[r²SCAN] (001) Ti8C3N4 surface [C2/m, no. 12]: E_surf = 1.75 J m-2
[r²SCAN] tungsten monocarbide (WC) [I4_1md, no. 109]: formation energy = -0.16 eV/atom [experiment: WC (α, P-6m2): formation enthalpy -9.67 kcal/mol (298.15 K)]
[r²SCAN+rVV10] RuO(NO3)2 [Immm, no. 71]: maximum on-site magnetic moment = 0.58 μB, magnetisation μ0M = 0.00 T, energy of the lowest non-ferromagnetic order relative to the ferromagnetic state = -50 meV per magnetic atom
[r²SCAN] SrZnSb3 (strontium zinc antimonide) [P4/nmm, no. 129]: total magnetic moment per atom = 0.00 Bohr magnetons per atom
[r²SCAN] Ag4TeO5 [C2/c]: G = 13 GPa, elastic modulus = 36 GPa
[r²SCAN] mercury(II) chromate (HgCrO4) [P2_1/c, no. 14]: computed band gap = 2.00 eV
[r²SCAN+rVV10] PtTi2Te4 (platinum titanium telluride) [P2/m, no. 10] (remark: the magnetic order is undecided): maximum on-site magnetic moment = 0.08 μB, magnetisation μ0M = 0.00 T, modulus of the electron spin polarization P(EF) = 9 %, energy of the lowest non-ferromagnetic order relative to the ferromagnetic state = 0.0 meV per magnetic atom
[r²SCAN+U] PrCuO3 (praseodymium copper oxide) [Pnma, no. 62]: compression modulus = 111 GPa
[r²SCAN] Cu2IrO5 (copper iridium oxide) [P1, no. 1]: V/N = 10.3 A^3/atom
[GGA-PBEsol] Lu3InC (lutetium indium carbide) [Pm-3m, no. 221]: total magnetic moment per atom = 0.00 Bohr magnetons per atom
[r²SCAN] CaBe2P2 (calcium beryllium phosphide) [P-3m1, no. 164]: compression modulus = 85 GPa
[r²SCAN] BaCr2Te4 (barium chromium telluride) [Pnma, no. 62]: total magnetic moment per atom = 0.00 Bohr magnetons per atom
[r²SCAN] K3Ga3As4 (potassium gallium arsenide) [Pnna, no. 52], spin-restricted: V/N = 27.9 A^3/atom [experiment: K3Ga3As4 (Pnna): volume 25.83 Å³/atom (diffraction)]
[HSE06 with spin-orbit coupling] K2AuBi intermetallic [Cmcm, no. 63]: Rashba-like share of the spin pattern at the bottom of the conduction band (HSE06 hybrid functional) = 0.00 %, valley splitting at the valence band maximum (HSE06) = 0.000 meV, offset of the smallest direct gap above the band gap from the HSE06 hybrid functional with spin-orbit interaction = 0.24 eV
[r²SCAN+rVV10] LaRuF7 (lanthanum ruthenium fluoride) [P2_1/c, no. 14] (remark: the magnetic order is undecided): total magnetic moment per atom = 0.22 Bohr magnetons per atom
[r²SCAN+rVV10] cuprous azide (CuN3) [I4_1/amd, no. 141], (310) facet (remark: perhaps lowered by a distortion): E_surf = 0.16 J m-2
[SCAN] Be3B14 (beryllium boride) [R3m, no. 160]: formation energy = 0.01 eV/atom
[r²SCAN] BaLa2SnTe2 [C2/c]: V/N = 38.3 A^3/atom
[r²SCAN+rVV10] Na2BaSnTe4 (sodium barium tin telluride) [I-42m, no. 121]: total magnetic moment per atom = 0.00 Bohr magnetons per atom
[r²SCAN+rVV10] GaGeBi2 [P3m1, no. 156]: V/N = 30.4 A^3/atom
[r²SCAN+rVV10] CuPtS2 (copper platinum sulfide) [P2/m, no. 10]: V/N = 17.5 A^3/atom
[r²SCAN] ordered Sn0.25Ge0.5Si0.25 [P-4m2, no. 115]: calculated density = 4.90 g/cm3, energy above the lowest-energy combination of other phases = 71 meV per atom, atomization energy per atom = 3.85 eV/atom
[r²SCAN] GeTaO4 [Cmcm, no. 63]: V/N = 14.4 A^3/atom
[PET-MAD, harmonic, on a structure that the potential relaxed and DFT didn't] Bi3GaSe6 (bismuth gallium selenide) [P2_1/m, no. 11]: lowest Γ-point optical phonon frequency from a machine-learned potential (negative if imaginary) = 17 1/cm, highest zone-centre mode wavenumber from an ML force field neglecting LO/TO splitting = 260 1/cm, lowest phonon frequency at cell-doubling wavevectors from a machine-learning potential (negative if imaginary) = 9 1/cm, imaginary soft-mode frequency from an ML potential (most negative value, 0 if none) = 0 1/cm, highest phonon frequency from a machine-learned interatomic potential = 264 1/cm, average phonon frequency from a machine-learning interatomic potential = 115 1/cm
[r²SCAN] Pt3RhO5 [P1] (remark: the magnetic order is undecided): maximum on-site magnetic moment = 0.55 μB, magnetisation μ0M = 0.06 T, modulus of the electron spin polarization P(EF) = 33 %, energy of the lowest non-ferromagnetic order relative to the ferromagnetic state = -5 meV per magnetic atom
[r²SCAN] Ba2AgTaO5 (barium silver tantalum oxide) [Cmcm, no. 63]: formation energy = -2.70 eV/atom
[r²SCAN+rVV10] WZn3As4 (tungsten zinc arsenide) [P3m1, no. 156]: V/N = 19.6 A^3/atom
[r²SCAN+U] strontium copper borate (SrCu2(BO3)2) [I-42m, no. 121]: formation energy = -2.19 eV/atom
[r²SCAN] MgMn2AlGe2 (magnesium manganese aluminum germanide) [P4/nmm, no. 129]: formation energy = -0.23 eV/atom
[r²SCAN] BaSr2MoSe6 [P2]: formation energy = -1.60 eV/atom
[r²SCAN] Sr3MnO4 (strontium manganese oxide) [Pmmm, no. 47] (remark: the magnetic order is undecided): maximum on-site magnetic moment = 2.60 μB, magnetisation μ0M = 0.00 T, modulus of the electron spin polarization P(EF) = 0.00 %, energy of the lowest non-ferromagnetic order relative to the ferromagnetic state = -1 meV per magnetic atom
[r²SCAN+rVV10] PdTe4 (palladium telluride) [P-3m1, no. 164]: V/N = 27.2 A^3/atom